DFT results

Compound; Symmetry; Method; Remark; Formation energy [eV/atom]; experimental value
orthorhombic Ba1 Cl2; Pnma, no. 62; GGA-PBE; doubtful: it includes the strain energy of another functional's geometry; -2.5; formation enthalpy -855 kJ/mol, or -2.95 eV/atom (298 K)
orthorhombic Pt1 Rh1 Ru2; Pmm2, no. 25; GGA-PBE; doubtful: it includes the strain energy of another functional's geometry; 0.1; -
orthorhombic Br1 Cl1 K4 P2 Pb2; Immm, no. 71; SevenNet-l3i5 (machine-learned potential); doubtful: it relaxed to a cell whose proportions differ from the given one's by over 8%; -0.6; -
Zr2Ti3MoN6; Cm; GGA-PBEsol; -; -1.7; -
tetragonal ordered Si₀.₅Ge₂.₅N₄; I4̄, no. 82; r2SCAN+D3(BJ); doubtful: it includes the strain energy of another functional's geometry; -0.3; -
orthorhombic Hf1 O4 Si1; Cmmm, no. 65; SevenNet-0 (machine-learned potential); -; -3.0; Hf1 O4 Si1 (I41/amd): formation enthalpy -2050 kJ/mol (powder, 298 K, drop solution calorimetry)
Ba2NaAgCu2O4; P-1; GGA-PBE; -; -1.4; -
hexagonal Al3 Ga3 La2 Pd4; P6/mmm, no. 191; PW91; doubtful: it includes the strain energy of another functional's geometry; -0.8; -